| Compound | Space group | System | Method | Remark | Result | expt. |
|---|---|---|---|---|---|---|
| As<sub>2</sub>Nb<sub>3</sub>P<sub>2</sub>Ta | Cm | (001) in-plane biaxial strain of +0.5% | MACE-MPA-0 (machine-learned potential) | - | energy relative to the unstrained cell 0.870 meV/atom; mean in-plane stress, positive in tension 1.673 GPa | - |
| B2 RuAl | Pm-3m | on the lattice of RuGa | DFT (PBEsol) | - | density of states within about 0.2 eV of the Fermi level 0.851 states/eV per atom; mean Fermi velocity 5.245 10⁵ m/s | - |
| GeNi<sub>2</sub>Si | Pmm2 | under uniaxial strain of +1% in the [100] direction | PBE+D2 | - | density of states within about 0.2 eV of the Fermi level 0.321 states/eV per atom; mean Fermi velocity 5.805 10⁵ m/s | - |
| Ge<sub>3</sub>Si<sub>5</sub> | Cm | under uniaxial strain of +1.5% in the [100] direction | Tersoff (force field) | - | lowest optical phonon at the zone centre (negative if imaginary) 135.8 cm⁻¹ | - |
| ThIr2Si2 | P4/nmm | - | DFT (PBEsol) | - | density of states within about 0.2 eV of the Fermi level 0.517 states/eV per atom | - |
| Bi<sub>2</sub>Sr<sub>2</sub>Zn | Ibam | under uniaxial strain of +2.4% in the [001] direction | PBE+D3 | doubtful | density of states within about 0.2 eV of the Fermi level 0.102 states/eV per atom | - |
| Si<sub>4</sub>TaTi | F222 | at p = 4 GPa | DFT (PBE) | - | volume 14.1 Å³/atom | - |
| CdS<sub>2</sub>Se<sub>2</sub>Zn<sub>3</sub> | P3m1 | at p = 6 GPa | DFT (PBE) | - | volume 21.3 Å³/atom | - |
| zinc rhodium oxide spinel | - | - | r2SCAN meta-GGA | - | volume 11.1 Å³/atom | volume 11.12 Å³/atom (diffraction) |
| Co<sub>3</sub>Cu<sub>2</sub>Pt | Cmmm | - | revPBE | - | computed band gap 0.00 eV | - |
| Cd2AlIn3O8 | R-3m | +3.6% biaxial strain in the (0001) plane, other dimensions held | DFT (PBE) | doubtful | hole mass (harmonic mean over directions) 1.815 m_e; energy relative to the unstrained cell 31.10 meV/atom | - |
| SnZnO2 | P-4m2 | - | DFT (PBEsol) | doubtful: it includes the strain energy of another functional's geometry | formation energy -1.09 eV/atom | - |